First-principles data

Compound; Space group; Method; Bulk modulus [GPa]; measured
kappa-phase Mo₄Zr₉B; -; DFT (r2SCAN); 136; -
PdVTi₂; P4/mmm; DFT (r2SCAN); 140; -
CaRh6GeBi3; P-6m2; DFT (r2SCAN); 144; -
CuSbS; Pnma; DFT (r2SCAN); 63; -
TiAlFeO₅; Cm; r²SCAN+U; 189; -
yttrium monoaluminate; P6₃cm; DFT (r2SCAN); 181; YAlO3 (GdFeO3-type perovskite, Pnma): bulk modulus = 192 GPa (isothermal, from high-pressure compression)
Zn₂GeSiAs₄; I-4; r²SCAN+rVV10; 76; -
zinc tin antimonide; I-42d; DFT (r2SCAN); 48; bulk modulus = 52.6 GPa (polycrystal, from pulse-echo speeds of sound extrapolated to zero porosity)
InBi₄Se₇; C2/m; r²SCAN+rVV10; 37; -
Al₃Cu₂; P-3m1; DFT (r2SCAN); 117; -
Fe₁₁Si₅; I4/mmm; DFT (r2SCAN); 240; -
Ni8Rh15TiO32; Cm; r²SCAN+U; 187; -
Cu₇Ag₁₆LiP₈S₃₂; I-4; DFT (r2SCAN); 65; -
Bi₃Sr₅; P6₃/mcm; r²SCAN+rVV10; 31; -
InCdAsS; R3m; DFT (r2SCAN); 58; -
TaCu₂LaBa₂O₈; P4/mmm; DFT (r2SCAN); 140; -